PET-OMAD-S (machine-learned potential) run on C6Ta5W(010) slab (Cmmm, orthorhombic), 6.7 Å thick layer finished: surface energy = 1.58 J/m²
DFT-PBEsol run on B20 RhSn finished: volume = 16.8 Å³ per atom [observed: volume = 16.92 Å³/atom (diffraction)]
HSE06@PBE run on Pb3GeSSe2Te, sheet (remark: doubtful) finished: electron affinity = 3.33 eV
EAM (force field) run on Fe3Ni2 (R-3m, rhombohedral) finished: lowest optical phonon at the zone centre (negative if imaginary) = 178.0 cm⁻¹
DFT-PBEsol run on SnGeSTe (R3m), (11-20) surface, 8.3 Å film finished: surface energy = 0.29 J/m²
DFT-r2SCAN run on Al2MnNi(110) slab (P4/mmm, tetragonal), 4.0 Å thick layer finished: net magnetic moment = 1.02 μB per atom
DFT-PBEsol run on Ag9AuInSn (Pm, monoclinic) finished: lattice constant a = 5.832 Å, lattice constant b = 4.106 Å, lattice constant c = 9.209 Å
DFT-HSE06 run on Sb2SnTe4 (R-3m, rhombohedral), two-dimensional crystal, number of layers: 2 finished: calculated band gap = 0.54 eV
mBJ run on AlGa6In4N12Sc (Cm, monoclinic) finished: mean electron effective mass = 0.21 electron masses
DFT-PBE run on ordered W0.5Mo0.5GeSi (Cmmm, orthorhombic) finished: volume = 14.5 Å³ per atom
DFT-r2SCAN run on TiMoCo6 (P-6m2) finished: density of states within about 0.4 eV of the Fermi level = 0.899 states/eV per atom
DFT-PBEsol run on InN5Sc3Y (Imm2, orthorhombic) finished: hole mass (harmonic mean over directions) = 0.450 m_e, shear modulus (Hill average) = 130.0 GPa, Young's modulus (Hill average) = 318.7 GPa, Poisson's ratio (Hill average) = 0.226, longitudinal speed of sound in a polycrystal = 8.092 km/s
DFT-PBE run on C4Ta3Zr(010) slab (P2_1/m, monoclinic), 4.8 Å thick layer finished: mean distance to the nearest neighbour = 2.179 Å, distance between the film's outermost nuclei = 3.267 Å, shortest distance between two atoms = 2.113 Å
DFT-PBEsol run on AcN(10-10) slab (P6_3mc, hexagonal), 3.7 Å thick layer finished: surface energy = 0.75 J/m²
DFT-r2SCAN run on Ga2Te5 (I4/m), (100) surface, 3.9 Å film finished: mean distance to the nearest neighbour = 2.676 Å, distance between the film's outermost nuclei = 2.678 Å, shortest distance between two atoms = 2.603 Å
r²SCAN+rVV10 run on LuOs2Si2(100) slab (I4/mmm, tetragonal), 4.1 Å thick layer finished: work function = 4.71 eV
PET-MAD-S 1.6+D3(BJ) (machine-learned potential) run on CuNaO2(010) slab (C2/m, monoclinic), 6.9 Å thick layer finished: surface energy = 2.50 J/m²
DFT-PBE run on NbO5Ta (Pm, monoclinic), neutral Nb interstitial (Nb_i), biaxial ε∥ = +1%, (001) plane in the ordered lattice's basis, cell size 28 atoms, μi at pure-element values (remark: doubtful: it includes the strain energy of another functional's geometry) finished: formation energy = 1.72 eV
DFT-PBEsol run on BGaInP3 (P3m1, trigonal), neutral B vacancy defect (Vac_B), 24-atom cell, μi = μi(pure element) (remark: doubtful) finished: formation energy = 0.94 eV
PBE+D4 run on SrH2 (Fm-3m), (311) surface, 10.6 Å film finished: surface energy = 0.92 J/m²
DFT-PBE run on NZr(10-10) slab (P6_3/mmc, hexagonal), 11.0 Å thick layer finished: density of states within about 0.2 eV of the Fermi level = 0.391 states/eV per atom
DFT-PBE run on BiNaS2(010) slab (Fdd2, orthorhombic), 8.8 Å thick layer finished: mean distance to the nearest neighbour = 2.675 Å, distance between the film's outermost nuclei = 5.959 Å, shortest distance between two atoms = 2.514 Å
PET-OMAD-S+D3(BJ) (machine-learned potential) run on AlAs2In2Sb (Imm2, orthorhombic) finished: elastic Debye temperature = 239.6 K
DFT (LDA) run on bcc Mo(110) slab, 11.0 Å thick layer finished: surface energy = 3.30 J/m² [observed: Mo (bcc, Im-3m): mean surface energy = 2.2 J/m²]
DFT-HSE06 run on ordered Ge1.5Si1.5N4 (Pm, monoclinic), Al replacing Ge (Al_Ge) (site 2 of 3), site fraction 1/6 (remark: doubtful) finished: net spin moment of the cell = 0.000 μB, largest spin moment on one atom = 0.221 μB
TPSS run on Na3SSe5Y3 (Cm, monoclinic) (remark: doubtful: it includes the strain energy of another functional's geometry) finished: energy of mixing from NaYS2 and NaYSe2 in the R-3m structure = 3.025 meV/atom
DFT-HSE06 run on AlSb2Sc (R3m, rhombohedral), Zr replacing Sc (Zr_Sc), site fraction 1/7 finished: calculated widest gap near the Fermi level = 0.922 eV, calculated gap between filled and empty levels = 0.166 eV, largest spin moment on one atom = 0.279 μB
DFT-r2SCAN run on GeNbSiTi (Cm, monoclinic) finished: density of states within about 0.4 eV of the Fermi level = 0.441 states/eV per atom
PET-OMat-S+D3(BJ) (machine-learned potential) run on HfPt2SSe5 (Cm) finished: bulk modulus = 43 GPa
DFT-PBEsol run on hcp Rh (P63/mmc), (10-11) surface, 6.2 Å film finished: density of states within about 0.2 eV of the Fermi level = 1.765 states/eV per atom
DFT-PBEsol run on BaIn2SiGe (I4mm), (100) surface, 9.2 Å film finished: density of states within about 0.2 eV of the Fermi level = 0.500 states/eV per atom
DFT-PBEsol run on C54 Si2Ti(001) slab (Fddd, orthorhombic), 8.5 Å thick layer finished: surface energy = 2.16 J/m²